Calculated properties

At the PBE level, CdAl [R-3m] (remark: doubtful: it includes the strain energy of another functional's geometry) shows an energy relative to the Fd-3m structure of -81.86 meV/atom. At the optB88-vdW level, Hf3NbO8 [Pmm2, No. 25] (ε_[001] = -2.25%, uniaxial) (remark: doubtful) shows a density of states within about 0.4 eV of the Fermi level of 0.306 states/eV per atom. According to PBE+U, Rb5FeO4 [Pmn21, No. 31] has a largest spin moment on one atom of 4.150 μB. According to HSE06@PBE, MgGeN2 [P3m1] (at 6 GPa) has a calculated smallest direct gap of 1.715 eV. In experiments on MgGeN2 (Pna21), the band gap is 4.28 eV (film, optical transmittance). At the PBEsol level, Mg2SnCdO4 [P4/mmm, No. 123] shows a volume of 12.5 Å³/atom. According to EAM (force field), Mo6PtAl [Pm-3, No. 200] ([001] axis strained by +2%, remaining dimensions unchanged) has an energy relative to the unstrained cell of 7.972 meV/atom and a uniaxial stress, positive in tension of 7.761 GPa. According to PET-OMat-S (machine-learned potential), Zr4In2CN [P-3m1, No. 164] has a formation energy of -0.93 eV/atom. At the r²SCANh level, RbY2CuS4 [Cmcm, No. 63] (with the lattice vectors of KY2CuS4) shows a calculated band gap of 1.74 eV.